[PBE] Pb3ZrTi2O9 in P4mm (remark: without LO-TO splitting): ω_max(Γ) = 857 1/cm
[GFN1-xTB (tight binding)] wurtzite GaAs, -2.25% uniaxial strain along [11-20], other dimensions held (remark: without LO-TO splitting): ω_max(Γ) = 229 1/cm [expt.: GaAs (P63mc): highest zone-centre phonon = 267 cm⁻¹ (nanostructure, Raman scattering at room temperature)]
[LDA] Hg2SeS in P-4m2, -2.4% biaxial strain in the (100) plane (remark: without LO-TO splitting): ω_max(Γ) = 251 1/cm
[PET-OMat-S (machine-learned potential)] WO3 in Pm-3m (remark: without LO-TO splitting): ω_max(Γ) = 621 1/cm
[PBE] BaTiO3 in Pm-3m, on the lattice of SrTiO3 (remark: without LO-TO splitting): ω_max(Γ) = 496 1/cm [expt.: unstrained BaTiO3 (P4mm): highest zone-centre phonon = 515 cm⁻¹ (single crystal, Raman)]
[PBEsol] Sc2YGaN4 in Pmmm, on the lattice of Sc2InGaN4 (remark: without LO-TO splitting): ω_max(Γ) = 622 1/cm
[GFN1-xTB (tight binding)] WSSe in R3m (remark: without LO-TO splitting): ω_max(Γ) = 418 1/cm [expt.: WSSe (Janus 2H-type monolayer, P3m1): highest zone-centre phonon = 423 cm⁻¹ (monolayer, 10 K, Raman)]
[PET-OMat-S (machine-learned potential)] Pt4BC in I4/mmm (remark: without LO-TO splitting): ω_max(Γ) = 272 1/cm